compound & space group & case & method & remark & result & expt. \\
\hline
rhombohedral dicalcium nitride & R$\bar{3}$m, #166 & - & rev-vdW-DF2 & - & formation energy -0.90 eV/atom & - \\
orthorhombic OsB2 & Pmmn & - & PBE & - & bulk modulus 312 GPa & bulk modulus 365 GPa (X-ray diffraction under pressure) \\
Lu2O3 & Ia-3 & - & LAK & - & lattice constant a 10.477 Å & a = 10.391 Å (X-ray powder diffraction) \\
β-gallium(II) sulfide & - & on the r2SCAN+D4 structure & r2SCAN & of the electrons alone, at long wavelengths & refractive index 2.41; birefringence 0.333 & refractive index 2.715 (at 633 nm) \\
B1 calcium selenide & - & - & PBE+D3 & - & static dielectric constant 11.6 & static permittivity 7.8 \\
zinc aluminate spinel & - & - & r²SCAN+D4 & - & bulk modulus 216 GPa & bulk modulus 201.7 GPa (normal spinel, high-pressure powder X-ray diffraction) \\
double perovskite barium zinc tungstate & - & - & r²SCAN+D4 & - & volume 13.3 Å³/atom & volume 13.37 Å³/atom (diffraction) \\
orthorhombic aluminum oxychloride & Pmmn, #59 & - & RPBE & it relaxed far from the starting structure & volume 18.5 Å³/atom & volume 16.71 Å³/atom (diffraction) \\
perovskite KNiF3 & Pm-3m & - & HSE06 & - & theoretical band gap 6.19 eV & band gap 6.2 eV (cubic perovskite, approximate value) \\
orthorhombic diniobium carbide & Pnma, #62 & - & OFR2 & - & volume 14.0 Å³/atom & - \\
B3 beryllium telluride & - & - & r²SCAN+D4 & - & isotropic shear modulus 43.4 GPa; isotropic Young's modulus 105 GPa; isotropic Poisson's ratio 0.211; elastic constant C11 103 GPa; elastic constant C12 39.4 GPa; elastic constant C13 39.4 GPa & BeTe (F-43m): C11 89 GPa (film, Raman frequencies of folded acoustic phonons) \\
rutile tin dioxide & - & - & r²SCAN+D4 & without LO-TO splitting & highest zone-center phonon 771 cm-1 & highest zone-centre phonon 773 cm⁻¹ (rutile (cassiterite), Raman) \\
orthorhombic BaDy$_2$CuO$_5$ & Pnma, #62 & - & HSE06 & 4f moments left out & spin moment of Cu 0.71 μB & - \\
KB3O5 & P21/c & - & HSE06+D3 & - & theoretical band gap 7.08 eV & - \\
CdI2-type TiCl2 & P-3m1 & - & r²SCANh & - & theoretical band gap 2.10 eV & - \\
cubic calcium hexaboride & Pm$\bar{3}$m, #221 & - & rev-vdW-DF2 & - & bulk modulus 153 GPa & bulk modulus 170 GPa (powder, synchrotron XRD in a diamond anvil cell at room temperature) \\
triclinic FeGe(OH)$_6$ & P1, #1 & - & r²SCAN+U & in the model cell's axes, which needn't be the real crystal's & elastic constant C11 164 GPa; elastic constant C12 37.3 GPa; elastic constant C13 40.2 GPa; elastic constant C33 180 GPa; elastic constant C44 38.6 GPa; elastic constant C66 42.2 GPa & - \\
ilmenite cobalt titanate & - & on the r2SCAN+U structure & GLLB-SC & - & theoretical band gap 2.03 eV & band gap 2.28 eV \\
Ti2SnC MAX phase & P63/mmc & - & r2SCAN & - & elastic constant C33 278 GPa; elastic constant C66 96.0 GPa & - \\
rhombohedral rhenium trichloride & R$\bar{3}$m, #166 & - & r2SCAN & it relaxed far from the starting structure & formation energy -0.87 eV/atom & formation enthalpy -264 kJ/mol (298 K) \\
double perovskite Ba$_2$EuSbO$_6$ & - & - & HSE06 & - & formation energy -2.55 eV/atom & - \\
cementite (iron carbide) & - & - & r²SCAN+D4 & - & spin moment of Fe 2.44 μB & - \\
hexagonal DyCuGe & P6$_3$mc, #186 & - & LDA & - & lattice constant a 4.166 Å; lattice constant c 6.985 Å & a = 4.231, c = 7.179 Å (polycrystal, 300 K, powder XRD) \\
spinel cadmium chromium selenide & - & - & BLYP & - & volume 24.2 Å³/atom & volume 22.07 Å³/atom (diffraction) \\
orthorhombic cobalt monoboride & Pnma, #62 & - & rVV10 & - & volume 7.8 Å³/atom & volume 7.86 Å³/atom (diffraction) \\
C15 PrPt$_2$ & - & - & SCAN & - & lattice constant a 7.717 Å & a = 7.709 Å \\
monoclinic Cu$_6$Sn$_5$ & C2/c, #15 & - & r²SCAN+rVV10 & - & elastic constant C33 154 GPa; elastic constant C44 39.2 GPa; elastic constant C66 44.1 GPa & - \\
DyFeO$_3$ orthoferrite & - & - & PBE+U & - & volume 11.6 Å³/atom & volume 11.31 Å³/atom (293 K, diffraction) \\
cubic thallium(III) oxide & - & - & optB88-vdW & - & lattice constant a 10.730 Å & a = 10.543 Å (avicennite, diffraction) \\
orthorhombic Cs$_2$AgF$_4$ & Cmce, #64 & - & RPBE & - & magnetic moment 0.14 μB/atom & saturation moment per atom 0.1286 μB (saturation magnetization) \\
orthorhombic iridium diselenide & Pnma, #62 & - & r²SCAN, corrected for spin-orbit coupling & - & theoretical band gap 0.24 eV & optical gap 1.0 eV (300 K, direct, approximate) \\
pyrite-type rhodium diselenide & - & - & r²SCAN+rVV10 & - & theoretical band gap 0.00 eV & RhSe2 (IrSe2 structure, Pnma): optical gap 0.6 eV (polycrystal, n-type) \\